Calculated properties

When LiCuAl₂ in Fm3̄m, cubic (in the LiPdAl₂ lattice) is calculated with WC, the calculated Eg is 0.00 eV.
As measured, Cs2PbSnI6 (alloy, Pnma) has a band gap of 1.35 eV (film, optical absorption onset). We ran DFT-PBE on Cs2PbSnI6 in Pmc21 (+1.5% biaxial strain in the (001) plane) and found that its calculated Eg is 2.07 eV.
We ran DFT-PBE on Si₃Ge₃N₈ in Pm, monoclinic ((001)-plane biaxial strain: -1.2%) and found that its calculated Eg is 3.22 eV.
When VPt₂Se₆ in P3̄m1, trigonal is calculated with DFT (LDA), the calculated Eg is 0.00 eV.
When Au₄Pb₂P₃Sb in Cm, monoclinic (+2% strain along [100], no Poisson relaxation) is calculated with DFT-PBE, the calculated Eg is 0.00 eV.
In the lab, NbAs (I41md) shows a band gap of 0 eV (metallic, no gap). When NbAs (niobium arsenide) in P6̄m2, hexagonal is calculated with optB88-vdW, the calculated Eg is 0.00 eV.
When Co₄GeSi₃ in R3, rhombohedral ([0001] axis strained uniaxially by +1%) is calculated with DFT (LDA), the calculated Eg is 0.00 eV.
We ran revPBE on TiZr₂O₆ in I4/mmm, tetragonal (in the HfZr₂O₆ lattice) and found that its calculated Eg is 1.45 eV.